| Crystal | Symmetry | System | Method | Bulk modulus [GPa] | experimental value |
|---|---|---|---|---|---|
| WV₃N₄ | Cmm2, no. 35 | - | GGA-PBEsol | 374 | - |
| La₄Ag₂O | I4/mmm, no. 139 | - | GGA-PBEsol | 65 | - |
| RbKAgP | P2₁/m, no. 11 | - | GGA-PBEsol | 24 | - |
| Pd₂Cu₂Zn | I4/mmm, no. 139 | - | GGA-PBEsol | 175 | - |
| YRhC2 | Amm2 | - | HSE06 | 163 | - |
| HfTa₂V₃C₆ | P4/mmm, no. 123 | - | GGA-PBEsol | 307 | - |
| Mo₂WN₆ | C222, no. 21 | - | BEEF-vdW | 96 | - |
| Mo6SnGe | Pm-3 | - | r²SCAN | 239 | - |
| Ca₂GeS₃ | P3̄m1, no. 164 | - | PET-MAD-S 1.6 (machine-learned potential) | 61 | - |
| NiInCu2 | I-4m2 | - | GGA-PBEsol | 149 | - |
| RbAuTeSe₂ | C2/c, no. 15 | - | GGA-PBEsol | 19 | - |
| CuHg₂AlS₄ | I4̄, no. 82 | - | GGA-PBEsol | 73 | - |
| Sc₇GaN₈ | I4/mmm, no. 139 | - | SevenNet-l3i5+D3(BJ) (machine-learned potential) | 211 | - |
| Ba₃In₄O₉ | R3, no. 146 | - | GGA-PBEsol | 116 | - |
| In₂Al₂PSb₂As | Pmm2, no. 25 | - | GGA-PBEsol | 57 | - |
| hcp calcium metal | P6₃/mmc, no. 194 | - | PET-OMAD-S (machine-learned potential) | 18 | Ca (Fm-3m): bulk modulus 18.4 GPa (quoted experiment) |
| ScYPtGa | Amm2, no. 38 | - | HSE06 | 86 | - |
| CdSc₂S₄ | P4̄2m, no. 111 | - | N12 | 29 | - |
| Si | Ia-3 | at 8 GPa | GGA-PBEsol | 124 | Si (Si-III (bc8), Ia-3): bulk modulus 117 GPa (pressure derivative fixed at 5, compression) |
| Ga3AlAs2Bi2 | P3m1 | - | GGA-PBEsol | 52 | - |
| W₃Al | Pm3̄n, no. 223 | - | r²SCAN | 270 | - |
| YCd | R3̄m, no. 166 | - | GGA-PBEsol | 65 | - |
| Cd2Hg2ZnS5 | I-4m2 | - | Stillinger-Weber (force field) | 69 | - |
| Ca₂ZnPtN | P4/mmm, no. 123 | - | GGA-PBEsol | 82 | - |
| Ca₃Al | Pm3̄m, no. 221 | - | LDA | 27 | - |
| Zn₂HfO₄ | Pbam, no. 55 | - | PET-MAD-S 1.6 (machine-learned potential) | 172 | - |
| CaLaAuZn | F4̄3m, no. 216 | - | GGA-PBEsol | 59 | - |
| Ir2AsPO8 | Imm2 | - | MACE-MPA-0 (machine-learned potential) | 165 | - |
| MgIrCuGa | F4̄3m, no. 216 | - | GGA-PBEsol | 151 | - |
| Nb₃TiCN₂ | Imm2, no. 44 | - | GGA-PBEsol | 270 | - |
| Ga₂Al₅As₂Sb₅ | R3m, no. 160 | - | PET-OMat-S (machine-learned potential) | 51 | - |
| LaLuO3 | P63/mmc | - | SevenNet-0+D3(BJ) (machine-learned potential) | 140 | - |